First-principles data

Task: estimate the GGA-PBEsol result for Co2Ir in No. 139 (at 5 GPa).
Answer: cell volume per atom 12 Å³/atom

Q: What does MS2 give for ZrTi5N6 in No. 12 ([100] axis strained uniaxially by +1%)?
A: The N(E) within ~0.4 eV of E_F is 0.403 states/eV per atom.

Task: estimate the LDA result for Ta in No. 225 (remark: doubtful: the cell is unstable against strain in DFT).
Answer: C11 88.72 GPa, C12 272.5 GPa and C44 30.60 GPa

Task: estimate the HSE result for wolframite-type ScTaO4 in No. 13.
Answer: computed bandgap energy 5.8 eV

Task: estimate the PET-OMat-S (machine-learned potential) result for HfWVC3 in No. 156.
Answer: polycrystalline shear modulus in the Voigt-Reuss-Hill approximation 180.6 GPa, Young's modulus (Voigt–Reuss–Hill average) 447.6 GPa, C11 508.6 GPa, C12 169.6 GPa, C13 179.3 GPa and C33 500.1 GPa

Task: estimate the r2SCAN+D3(BJ) result for Se3Cl2 in No. 14 ([100] axis strained uniaxially by -1.2%).
Answer: cell volume per atom 26 Å³/atom

Q: What does r²SCAN give for La3YO6 in No. 6 ((001)-plane biaxial strain: -1%)?
A: The d_max from Y to its first coordination shell is 2.247 Å and the perpendicular strain ε_⊥ along the (001) normal is 1.260 %.

Task: estimate the HSE06@PBE result for Al5PAs4 in No. 82 ((001)-plane biaxial strain: -3%).
Answer: computed bandgap energy 1.9 eV

Q: What does PBE+D3(BJ) give for WTiMo2Te8 in No. 6?
A: The lattice parameter a is 6.413 Å, the unit-cell edge length b is 3.463 Å, the unit-cell edge length c is 13.11 Å, the ρ is 8.258 g/cm3, the ⟨d_NN⟩ is 2.733 Å and the conventional-cell β is 94.13 degrees.

Q: What does LDA give for VSnSe4 in No. 10 (-4.5% strain along [010], no Poisson relaxation)?
A: The computed bandgap energy is 0.0 eV.

Q: What does GW (G0W0 from PBE) give for GaAlAs2 in No. 156?
A: The computed bandgap energy is 1.8 eV.

Task: estimate the rVV10 result for a sheet of TiReS3Se (remark: doubtful).
Answer: E_vac − E_F 5.7 eV

Q: What does PBE+U give for Cu4FeF7 in No. 216?
A: The lattice parameter a is 9.008 Å.

Q: What does PET-OMat-S (machine-learned potential) give for Mn6PtNiN2 in P4/mmm?
A: The C44 is 51.75 GPa.

Q: What does GGA-PBE give for Ag2CuSn in No. 25 ([010] axis strained uniaxially by +1%)?
A: The N(E) within ~0.2 eV of E_F is 0.273 states/eV per atom, the E(ε) − E(0) is 0.379 meV/atom and the stress along the uniaxial loading direction (positive for tension) is 0.593 GPa.

In the lab, ZnSiO3 (C2/c) shows a volume of 11.05 Å³/atom (diffraction).
Q: What does GGA-PBEsol give for ZnSiO3 in No. 8?
A: The cell volume per atom is 10 Å³/atom.

Q: What does PBE+U give for LiMnRhO4 in No. 74 ([100] axis strained uniaxially by +2%)?
A: The maximum atom-resolved spin moment is 3.306 μ_B.

Q: What does rev-vdW-DF2 give for CoCuO4 in No. 38?
A: The ρ is 5.660 g/cm3, the ⟨d_NN⟩ is 1.889 Å, the lattice parameter a is 3.847 Å, the unit-cell edge length b is 2.831 Å, the unit-cell edge length c is 10.05 Å and the average distance from the Co site to its 6 nearest neighbors is 1.903 Å.

Task: estimate the PBE+D3(BJ) result for Sn2SSe3 in No. 12 ((100)-plane biaxial strain: -1%).
Answer: E(ε) − E(0) 1.870 meV/atom and average in-plane stress (σ_xx + σ_yy)/2 (tensile > 0) -1.227 GPa

Task: estimate the r²SCAN result for HfTaSi in No. 46.
Answer: lattice parameter a 5.126 Å, unit-cell edge length b 6.335 Å, unit-cell edge length c 6.324 Å, ρ 12.53 g/cm3 and ⟨d_NN⟩ 2.651 Å

Task: estimate the GGA-PBEsol result for Cd2SeTe in No. 115 ((001)-plane biaxial strain: +2%).
Answer: lattice parameter a 4.547 Å, unit-cell edge length c 6.086 Å, ρ 5.693 g/cm3, ⟨d_NN⟩ 2.707 Å, shortest Cd–X distance (X in the first shell) 2.677 Å and d_max from Cd to its first coordination shell 2.798 Å

Q: What does LDA give for TiSi2C3 in No. 156?
A: The conduction-band effective mass is 1.07 m_0.

Q: What does GGA-PBE give for InAlO3 in No. 160 (+1.6% strain along [0001], no Poisson relaxation)?
A: The lowest optical phonon frequency at Γ (imaginary shown as negative) is 172.2 1/cm.

Q: What does PET-OMat-S (machine-learned potential) give for Zn2SSe in P3m1 (-1.5% uniaxial strain along [11-20])?
A: The cell volume per atom is 22 Å³/atom.

Q: What does GGA-PBEsol give for Ga5AlAs6 in No. 8?
A: The shortest As–X distance (X in the first shell) is 2.458 Å and the d_max from As to its first coordination shell is 2.467 Å.

When Ni (Fm-3m) is measured, the volume is 10.94 Å³/atom (293 K, diffraction).
Q: What does r2SCAN+rVV10 give for Ni?
A: The cell volume per atom is 10 Å³/atom.

Measurements on GeTe (amorphous) find an optical gap of 0.7 eV (298 K, Tauc gap).
Q: What does LDA give for cubic GeTe in No. 225?
A: The computed bandgap energy is 0.2 eV.

Task: estimate the optB88-vdW result for ScPb2SbO6 in No. 123.
Answer: conduction-band effective mass 0.30 m_0

Task: estimate the r²SCAN result for Ba3SrZr2Nb2O12 in No. 107 ([001] axis strained uniaxially by +1%).
Answer: N(E) within ~0.4 eV of E_F 0.204 states/eV per atom

Q: What does HSE03 give for GeSiO4 in Cmmm?
A: The computed E_g (direct) is 4.406 eV.

Q: What does PBE+U give for Eu2IrPd3Si4 in No. 21?
A: The net magnetization is 0.0 μB/atom.

Task: estimate the r²SCAN result for Mg2Zn3Se2Te3 in No. 160.
Answer: conduction-band effective mass 0.16 m_0